RTP (RbTiPO5): calculated and measured properties

Static dielectric constant
- calculated, PBEsol: 19.89
- lab: 13 (orthorhombic, single crystal, effective value)

Volume
- calculated, rev-vdW-DF2: 14.05 Å³/atom
- calculated, r²SCAN: 13.96 Å³/atom
- calculated, B3LYP: 14.31 Å³/atom
- calculated, RPBE: 15 Å³/atom
- calculated, PBE: 14.44 Å³/atom
- calculated, LAK: 14.05 Å³/atom
- calculated, r²SCANh: 13.85 Å³/atom
- calculated, HSE06: 13.97 Å³/atom
- calculated, revPBE: 14.87 Å³/atom
- calculated, PBE+D3: 14.08 Å³/atom
- calculated, vdW-DF3-opt2: 13.96 Å³/atom
- calculated, PBE0: 13.95 Å³/atom
- calculated, LDA: 13.43 Å³/atom
- calculated, PBEsol: 13.92 Å³/atom
- lab: 13.91 Å³/atom (293 K, diffraction)
- lab: 14.00 Å³/atom (diffraction)

Band gap
- calculated, r²SCAN: 3.55 eV
- calculated, AM05: 3.17 eV
- calculated, PBE0: 5.69 eV
- calculated, HSE06+D3: 4.93 eV
- calculated, BLYP: 2.98 eV
- calculated, HSE06: 4.82 eV
- calculated, rVV10: 3.02 eV
- calculated, vdW-DF-cx: 3.16 eV
- calculated, revTPSS: 3.26 eV
- calculated, PBE: 3.10 eV
- calculated, RPBE: 3.00 eV
- calculated, LDA: 3.25 eV
- calculated, PBEsol: 3.19 eV
- calculated, revPBE+D3: 3.13 eV
- lab: 3.22 eV (optical gap, along c, polarized transmission)
- lab: 3.35 eV (optical gap, along b, polarized transmission)
- lab: 3.44 eV (optical gap, along a, polarized transmission)